DFT results

crystal, symmetry, case, functional, remark, result, expt.
cubic Sr2UCdO6, Fm-3m, -, PBEsol+U, -, cell volume per atom 15.4 Å³/atom, -
trigonal Fe5Ge, P-3m1, -, BEEF-vdW, -, DOS within ~0.2 eV of EF 0.853 states/eV per atom; electron spin polarization in an energy window around EF -32.32 %; largest single-site spin moment (m_max) 2.489 μ_B, -
cubic Sr2ZrTaO6, Fm-3m, -, r²SCAN, -, DOS within ~0.2 eV of EF 0.192 states/eV per atom, -
NiCu6, C2/m, -, GGA-PBEsol, without LO-TO splitting, highest-frequency Γ mode without LO–TO splitting 271 cm⁻¹, -
tetragonal cesium lead tribromide, -, uniaxial strain ∥ [100]: -3%, GGA-PBEsol, -, calculated smallest direct gap 1.553 eV, -
orthorhombic ordered Hf1.5Ti0.5N, Amm2, (001) in-plane biaxial strain of -1%, GGA-PBEsol, -, cell volume per atom 14.1 Å³/atom, -
trigonal Hf3SnSe7Te, P3m1, -, TM, doubtful: it includes the strain energy of another functional's geometry, formation enthalpy -1.09 eV per atom, -
ZrTa2Mo2C5, C2/m, -, r²SCAN, -, formation enthalpy -0.52 eV per atom, -
D019 Fe3Ga, -, (0001) in-plane biaxial strain of -2%, GGA-PBEsol, -, net magnetic moment μ 1.54 μB/atom, -
tetragonal RuTi4Al5, P4/mmm, -, r2SCAN+SOC, -, DOS within ~0.2 eV of EF 0.758 states/eV per atom, -
C40 TiSi2, P6222, -2% biaxial strain in the (10-10) plane, r²SCAN, -, cell volume per atom 13.5 Å³/atom, unstrained TiSi2 (Fddd): volume = 14.14 Å³/atom (diffraction)
tetragonal Hf3Sn2, P4/mbm, -, GGA-PBEsol, -, lowest ω_opt(Γ) (< 0 if imaginary) 64.81 cm⁻¹, -
Mo3Mg, Pm-3n, -, HISS, "doubtful: the k-mesh, or the interpolation on it, may be too coarse", second-order elastic constant C44 -28.72 GPa, -
trigonal ordered In0.125Ga0.875Se0.625S0.375, P3m1, "(0001) in-plane biaxial strain of -4.5%, no out-of-plane cell relaxation", HSE06+D3, -, calculated E_gap 2.24 eV, -
hexagonal HfNi7, P-6m2, -, SCAN, -, DOS within ~0.2 eV of EF 1.096 states/eV per atom; electron spin polarization in an energy window around EF -68.76 %; largest single-site spin moment (m_max) 0.767 μ_B, -
tetragonal Fe2AgMg3, P4/mmm, -, HSE, -, calculated E_gap 0.00 eV, -